[r2SCAN+rVV10] Mo2BC (Cmcm): heat of formation = -0.3 eV atom⁻¹
[vdW-DF3-opt2] rutile-type F₂Zn: bulk modulus = 108 GPa; vs experiment: bulk modulus = 105.2 GPa (adiabatic)
[revTPSS] rock-salt VO (Fm-3m): heat of formation = -1.8 eV atom⁻¹; vs experiment: formation enthalpy = -440 kJ/mol (298 K)
[AFQMC] rock-salt ClLi, geometry optimized with r2SCAN: atomisation energy per atom = 3.63 eV atom⁻¹; vs experiment: cohesive energy = 3.4 eV per atom
[PBE+D3] B2 MgY: orientation-averaged shear modulus G = 22.2 GPa, polycrystalline Young's modulus E = 56.8 GPa, Poisson coefficient ν in the isotropic approximation = 0.277, C11 = 53.9 GPa, C12 = 36.8 GPa, C13 = 36.8 GPa; vs experiment: shear modulus = 26.8 GPa (Voigt average from measured stiffnesses), C11 = 53.3 GPa, C12 = 36.4 GPa
[r2SCAN] hexagonal AlCe₃: heat of formation = -0.2 eV atom⁻¹; vs experiment: formation enthalpy = -0.239 eV/atom (298 K)
[r2SCAN+rVV10] face-centered cubic Al: atomisation energy per atom = 3.74 eV atom⁻¹; vs experiment: cohesive energy = 3.39 eV per atom (0 K)
[rVV10] yellow-phase CsI₃Sn (Pnma): heat of formation = -1.0 eV atom⁻¹
[LAK] CuAl2-type NiZr₂: bulk modulus = 112 GPa; vs experiment: bulk modulus = 119 GPa (CuAl2 (C16) type, extrapolated to 0 K)
[PBE+U] zircon-type DyO₄V: C33 = 298 GPa, C44 = 45.2 GPa, C66 = 18.6 GPa; vs experiment: C66 = 15 GPa
[HSEsol] lawrencite (Cl₂Fe): unit cell dimension a = 3.556 angstrom, c-axis length = 18.757 angstrom; vs experiment: a = 3.58, c = 17.55 Å (CdCl2 type, X-ray powder diffraction)
[r2SCAN0] tetragonal Na₃S₄Sb (P4̄2₁c): calculated smallest direct band-gap energy E_g,dir = 4.24 eV
[r2SCAN, corrected for spin-orbit coupling] monoclinic Ba(IO₃)₂·H₂O (C2/c): heat of formation = -1.1 eV atom⁻¹; vs experiment: formation enthalpy = -316 kcal/mol for Ba(IO3)2(H2O) (298 K)
[B3LYP] zinc-blende AlN: NAC-corrected ω_max at Γ = 911 cm^-1, LO(Γ) frequency = 911 cm^-1; vs experiment: zone-centre LO phonon = 902 cm⁻¹ (zincblende)
[vdW-DF3-opt2] spinel CdFe₂O₄ (Fd3̄m): unit cell dimension a = 8.697 angstrom; vs experiment: a = 8.73 Å (spinel, 293 K)
[LAK] orthorhombic BaHgS₂ (barium mercury sulfide) (Pmc2₁), using the r2SCAN-rVV10 relaxed structure: calculated smallest direct band-gap energy E_g,dir = 1.74 eV
[r2SCAN0] triclinic BaO₇P₂Zn (P1̄): calculated band gap = 7.8 eV
[optB86b-vdW] fcc Ca (Fm3̄m): bulk modulus = 17 GPa; vs experiment: bulk modulus = 16.8 GPa (compressibility)
[r2SCAN-L] CeRu4P12 (Im-3): net spin moment = 0.0 Bohr magnetons per atom
[revPBE+D3] malayaite (CaO₅SiSn): optical dielectric constant = 3.46
[LAK] 1T-Cl₂V (remark: in its own antiferromagnetic order): net spin moment = 0.0 Bohr magnetons per atom
[HSE06+D3] full-Heusler Co₂MnSn: unit cell dimension a = 6.051 angstrom; vs experiment: a = 6.01 Å (diffraction)
[revTPSS] orthorhombic YGa intermetallic (Cmcm): heat of formation = -0.7 eV atom⁻¹; vs experiment: formation enthalpy = -140 kJ/mol (powder, high-temperature direct synthesis calorimetry)
[revTPSS] rock-salt BaO (Fm-3m) (remark: without LO-TO splitting): highest Γ-point phonon frequency = 91 cm^-1; vs experiment: highest zone-centre phonon = 146 cm⁻¹ (infrared TO mode)
[vdW-DF2] α-AuTi: volume = 19 Å3/atom; vs experiment: AuTi (Pm-3m): volume = 17.23 Å³/atom (diffraction)
[LAK] rhombohedral Cr₂O₁₂S₃ (R3̄): volume = 12 Å3/atom; vs experiment: volume = 12.30 Å³/atom (diffraction)
[vdW-DF3-opt2] RhSb3 (Im-3): bulk modulus = 92 GPa; vs experiment: bulk modulus = 95 GPa (skutterudite, powder, 298 K, Birch fit below 10 GPa, B0' fixed at 6, high-pressure XRD)
[HSE06 with spin-orbit coupling] tetragonal Cs₂Hg₆S₇ (cesium mercury sulfide) (P4₂nm), using the r2SCAN-rVV10 relaxed structure: calculated smallest direct band-gap energy E_g,dir = 1.52 eV; vs experiment: band gap = 1.63 eV (tetragonal)
[r2SCAN] hexagonal Zn₂Mo₃O₈ (zinc molybdenum oxide) (P6₃mc): unit cell dimension a = 5.764 angstrom, c-axis length = 9.936 angstrom; vs experiment: a = 5.759, c = 9.903 Å (diffraction)
[vdW-DF3-opt2] NiCr2O4 (Fd-3m): volume = 10 Å3/atom; vs experiment: volume = 10.24 Å³/atom (302 K, diffraction)
[revPBE+D3] AlB2-type B₂Ti: bulk modulus = 275 GPa; vs experiment: bulk modulus = 237 GPa
[PBE+D3] tetragonal RuIn₃ intermetallic (P4₂/mnm): unit cell dimension a = 7.025 angstrom, c-axis length = 7.254 angstrom; vs experiment: a = 6.995, c = 7.236 Å (powder X-ray diffraction)